First-principles data

When Gd2Ir3Ga in #166 is calculated with SevenNet-l3i5 (machine-learned potential), the highest zone-center phonon frequency of the computed cell is 226.2 cm-1.
When FeRh2Sb in #139 is calculated with PBEsol, the near-Fermi-level density of states (DOS, window half-width ≈ 0.2 eV) is 0.810 states/eV per atom, the average Fermi velocity is 3.000 10⁵ m/s, the spin polarization around the Fermi energy is -55.76 % and the max. atomic spin moment ms is 2.871 μB.
We ran LDA on Sr2Ca4TeSe5 in #5 (strained +2.25% in shear between [100] and [010]) and found that its calculated lowest direct bandgap is 2.335 eV.
We ran HSE06@PBE on Mg4Se3S in #221 and found that its calculated Eg is 2.9 eV.
When Pb3Zn2STe4 in #8 is calculated with r2SCAN (remark: without LO-TO splitting), the highest optical phonon frequency at Γ is 289 cm-1.
When γ-gallium selenide in #160 ([1-100] axis strained uniaxially by -2%) is calculated with r2SCAN, the calculated Eg is 1.6 eV. In the lab, unstrained GaSe (R3m) shows a band gap of 2.1 eV (Photoluminescence).
We ran SevenNet-l3i5 (machine-learned potential) on MgK2ZnF6 in Fm-3m and found that its bulk modulus B is 70 GPa.
We ran optB86b-vdW on Ta2NbC2Si in #107 (using the Ta2VC2Si cell parameters) and found that its near-Fermi-level density of states (DOS, window half-width ≈ 0.2 eV) is 0.246 states/eV per atom.
We ran HISS on CaPdAl6 in #123 ((001) in-plane biaxial strain of -1.6%) (remark: without LO-TO splitting) and found that its highest optical phonon frequency at Γ is 414 cm-1.
When Al6GaN3As4 in #160 is calculated with rVV10, the average volume per atom is 18 A^3/atom.
We ran HSE06 on AgHg2TlSe2S2 in Cm and found that its ΔHf is -0.2 eV/atom.
We ran PBEsol on In3GaAlAs2Sb3 in Cm and found that its shear modulus (VRH average) is 26.28 GPa, its Young's modulus E in the Hill approximation is 67.29 GPa, its highest zone-center phonon frequency of the computed cell is 306.2 cm-1, its Ga4AlAs2Sb3–In4AlAs2Sb3 mixing energy (Cm endmembers as reference) is 1.887 meV/atom, its Poisson's ratio (Hill) is 0.280 and its hardness (Vickers, empirical estimate) is 3.969 GPa.
When K2GaInO4 in #10 is calculated with r2SCAN, the minimum optical phonon frequency ω_min at the Γ point (imaginary modes negative) is 108.8 cm-1.
When Hf2Ag in #139 is calculated with BEEF-vdW, the average volume per atom is 21 A^3/atom.
We ran PET-OMAD-S (machine-learned potential) on CsBaAs in #129 (remark: without LO-TO splitting) and found that its highest optical phonon frequency at Γ is 124 cm-1.
We ran r2SCAN on In2Al2N3Sb in Pm (+3% biaxial strain in the (100) plane) and found that its average volume per atom is 17 A^3/atom.
We ran PBEsol on La2AgSn in #225 and found that its near-Fermi-level density of states (DOS, window half-width ≈ 0.2 eV) is 1.014 states/eV per atom, its average Fermi velocity is 2.202 10⁵ m/s, its Drude plasma energy ħω_p averaged over directions is 2.804 eV and its (ρλ)_avg over directions is 20.39 10⁻¹⁶ Ω m².
When Rh2AgGe in #123 is calculated with PBEsol, the ΔHf is -0.1 eV/atom.
We ran PET-OMat-S (machine-learned potential) on Sc4AlGa3 in #8 and found that its bulk modulus B is 64 GPa.
When Ta2TiN3 in P63/mmc is calculated with PBEsol, the average volume per atom is 10 A^3/atom.
When BaScTe3 in #12 is calculated with optB88-vdW (remark: doubtful: it relaxed to a cell whose proportions differ from the given one's by over 8%), the ΔHf is -1.3 eV/atom.
We ran r2SCAN on LiAg2SbS4 in #82 ([110] axis strained uniaxially by +0.5%) and found that its energy difference ΔE with respect to the unstrained lattice is 0.078 meV/atom and its uniaxial stress (+ tensile, − compressive) is 0.212 GPa.
We ran PBEsol on Sn2Si7C in R3m (-0.75% biaxial strain in the (0001) plane) and found that its minimum optical phonon frequency ω_min at the Γ point (imaginary modes negative) is 45.56 cm-1.
We ran LDA on Pb2SnSe2Te in #156 (remark: without LO-TO splitting) and found that its highest optical phonon frequency at Γ is 154 cm-1.